When Ta0.5Hf0.5C (alloy, rock salt, Fm-3m) is measured, the density is 13.6 g/cm³ (X-ray diffraction). HfTaC2 (P4/mmm) was studied in r2SCAN meta-GGA, where its ρ_calc equals 13.59 g/cm^3, its average nearest-neighbor distance equals 2.267 angstrom, its lattice parameter a equals 3.215 angstrom, its c equals 4.534 angstrom and its average nearest-neighbor distance at the 6-coordinate Hf site equals 2.271 angstrom.
In experiments on HfO2 (Fm-3m), the density is 10.3 g/cm³ (fluorite, high-temperature phase) and a = 5.11 Å (cubic). Within DFT (PBEsol), cubic hafnium(IV) oxide is found to have a ρ_calc of 10.88 g/cm^3, an average nearest-neighbor distance of 2.185 angstrom, a lattice parameter a of 5.047 angstrom and a minimum distance from Hf to any other atom of 2.185 angstrom.
Within DFT (PBEsol), BaSrZr₂O₆ (Pmm2) is found to have a ρ_calc of 5.789 g/cm^3, a lattice parameter a of 4.160 angstrom, a unit cell dimension b of 8.314 angstrom, a c of 4.174 angstrom and an average nearest-neighbor distance at the 6-coordinate Zr site of 2.084 angstrom.
Within rev-vdW-DF2, MgSiPAs (R3m) is found to have a ρ_calc of 2.895 g/cm^3, an average nearest-neighbor distance of 2.365 angstrom, a lattice parameter a of 3.942 angstrom, a c of 20.24 angstrom and a Mg-site bond distance averaged over the first neighbor shell of 2.492 angstrom.
Experimentally, BaO (Fm-3m) has a density of 5.992 g/cm³ (rock salt, 298 K, X-ray density) and a = 5.523 Å (face-centred cubic). Within DFT (PBE), rock salt baria is found to have a ρ_calc of 5.886 g/cm^3, an average nearest-neighbor distance of 2.786 angstrom, a lattice parameter a of 5.572 angstrom and an average nearest-neighbor distance at the 6-coordinate O site of 2.786 angstrom.
Within DFT (PBE), InGaBi₂ (P-4m2) is found to have a ρ_calc of 6.792 g/cm^3, an average nearest-neighbor distance of 2.852 angstrom, a lattice parameter a of 4.698 angstrom, a c of 6.675 angstrom and an average nearest-neighbor distance at the 4-coordinate Bi site of 2.883 angstrom.
Within PBE+D3(BJ), AsAl3B4N8 (Pmm2) is found to have a ρ_calc of 3.013 g/cm^3, an average nearest-neighbor distance of 1.588 angstrom, a lattice parameter a of 2.795 angstrom, a unit cell dimension b of 5.982 angstrom, a c of 10.26 angstrom and an average nearest-neighbor distance at the 3-coordinate As site of 1.808 angstrom.
Experiment gives FePO4 (Pnma) a density of 3.672 g/cm³ (heterosite, calculated from X-ray cell) and a = 9.814, b = 5.789, c = 4.782 Å (diffraction, on the paper's own axes). olivine FePO4 (Pnma) was studied in r2SCAN meta-GGA (remark: not the ground state), where its ρ_calc equals 3.789 g/cm^3, its average nearest-neighbor distance equals 1.593 angstrom, its lattice parameter a equals 8.657 angstrom, its unit cell dimension b equals 6.471 angstrom, its c equals 4.719 angstrom and its average nearest-neighbor distance at the 6-coordinate Fe site equals 2.044 angstrom.
Measurements on BaCuP (P63/mmc) find a = 4.239 Å (X-ray diffraction). BaCuP (P6₃/mmc) was studied in DFT (PBE), where its ρ_calc equals 5.437 g/cm^3, its average nearest-neighbor distance equals 2.739 angstrom, its lattice parameter a equals 4.216 angstrom, its c equals 9.200 angstrom and its average nearest-neighbor distance at the 12-coordinate Ba site equals 3.349 angstrom.
Experimentally, Si3N4 (hexagonal) has a density of 3180 kg/m³. Within DFT (PBEsol), willemite-II trisilicon tetranitride is found to have a ρ_calc of 3.435 g/cm^3, an average nearest-neighbor distance of 1.752 angstrom, a lattice parameter a of 6.473 angstrom and a minimum distance from Si to any other atom of 1.752 angstrom.
Within DFT (PBEsol), InSc2N3 (P-3m1) is found to have a ρ_calc of 5.860 g/cm^3, an average nearest-neighbor distance of 2.250 angstrom, a lattice parameter a of 3.222 angstrom, a c of 7.779 angstrom and an average nearest-neighbor distance at the 6-coordinate In site of 2.310 angstrom.
Within DFT (PBE), CuMgS₂ (P-4m2) is found to have a ρ_calc of 3.070 g/cm^3, an average nearest-neighbor distance of 2.340 angstrom, a lattice parameter a of 3.827 angstrom, a c of 5.613 angstrom and an average nearest-neighbor distance at the 4-coordinate Mg site of 2.445 angstrom.
CsRbGe2Br6 (Pm) was studied in DFT (PBEsol), where its ρ_calc equals 3.944 g/cm^3, its average nearest-neighbor distance equals 2.708 angstrom, its lattice parameter a equals 6.162 angstrom, its unit cell dimension b equals 7.578 angstrom, its c equals 7.977 angstrom and its lattice angle β of the conventional cell equals 107.7 degrees.
Within DFT (PBEsol), Y₂CdSe₄ (P3m1) (P3m1-ordered, unlike-pair fraction 25%) is found to have a ρ_calc of 4.418 g/cm^3, an average nearest-neighbor distance of 2.641 angstrom, a lattice parameter a of 4.674 angstrom and a c of 24.08 angstrom.
AgInI₄ (P-3m1) was studied in PBE+D3(BJ), where its ρ_calc equals 6.066 g/cm^3, its average nearest-neighbor distance equals 3.013 angstrom, its lattice parameter a equals 4.227 angstrom and its average nearest-neighbor distance at the 6-coordinate Ag site equals 2.953 angstrom.
Li2TaVO6 (R-3) was studied in DFT (PBEsol), where its ρ_calc equals 5.765 g/cm^3, its average nearest-neighbor distance equals 1.902 angstrom, its lattice parameter a equals 5.032 angstrom, its c equals 13.47 angstrom and its average nearest-neighbor distance at the 6-coordinate V site equals 1.869 angstrom.
Measurements on CdCl2 (R-3m) find a density of 4.047 g/cm³ (C19) and a = 3.854, c = 17.46 Å (hexagonal). cadmium dichloride (R-3m) was studied in PBE+D3(BJ), where its ρ_calc equals 4.057 g/cm^3, its average nearest-neighbor distance equals 2.655 angstrom, its lattice parameter a equals 3.858 angstrom, its c equals 17.46 angstrom and its average nearest-neighbor distance at the 3-coordinate Cl site equals 2.655 angstrom.
Zr₂NbCN₂ (I4mm) was studied in DFT (PBEsol), where its ρ_calc equals 7.497 g/cm^3, its average nearest-neighbor distance equals 2.229 angstrom, its lattice parameter a equals 3.203 angstrom and its average nearest-neighbor distance at the 6-coordinate Zr site equals 2.272 angstrom.
Measurements on MgAg (Pm-3m) find a density of 6.013 g/cm³ (beta', single crystal, 350 K) and a = 3.31 Å (CsCl type, 298 K). CsCl-type MgAg was studied in DFT (PBEsol), where its ρ_calc equals 6.202 g/cm^3, its average nearest-neighbor distance equals 2.843 angstrom, its lattice parameter a equals 3.283 angstrom and its average nearest-neighbor distance at the 8-coordinate Ag site equals 2.843 angstrom.
In the lab, PbS (Fm-3m) shows a density of 7.6 g/cm³ (galena) and a = 5.936 Å (galena). Within DFT (PBEsol), galena (lead monosulfide) (Fm-3m) is found to have a ρ_calc of 7.726 g/cm^3, an average nearest-neighbor distance of 2.951 angstrom, a lattice parameter a of 5.903 angstrom and an average nearest-neighbor distance at the 6-coordinate Pb site of 2.951 angstrom.
Within DFT (PBEsol), B20 RuGe (P2₁3) ((001) in-plane biaxial strain of +3%) is found to have a ρ_calc of 9.966 g/cm^3, an average nearest-neighbor distance of 2.440 angstrom, a shortest Ge–X distance (X in the first shell) of 2.440 angstrom, a longest Ge–X distance (X = first-shell neighbor) of 3.100 angstrom and a strain along the (001) plane normal of -3.120 %.
Within DFT (PBE), In4SbAs3 (Cmmm) is found to have a ρ_calc of 6.660 g/cm^3, an average nearest-neighbor distance of 2.884 angstrom, a lattice parameter a of 8.342 angstrom, a unit cell dimension b of 11.73 angstrom, a c of 4.105 angstrom and an average nearest-neighbor distance at the 6-coordinate Sb site of 3.020 angstrom.
Al₂Mo (P-3m1) was studied in DFT (PBEsol), where its ρ_calc equals 5.583 g/cm^3, its average nearest-neighbor distance equals 2.597 angstrom, its lattice parameter a equals 4.375 angstrom, its c equals 2.690 angstrom and its average nearest-neighbor distance at the 8-coordinate Al site equals 2.673 angstrom.
Within DFT (PBEsol), HgGaSn₂O₆ (R3) is found to have a ρ_calc of 8.079 g/cm^3, an average nearest-neighbor distance of 2.075 angstrom, a lattice parameter a of 5.517 angstrom, a c of 14.12 angstrom and an average nearest-neighbor distance at the 3-coordinate Hg site of 2.256 angstrom.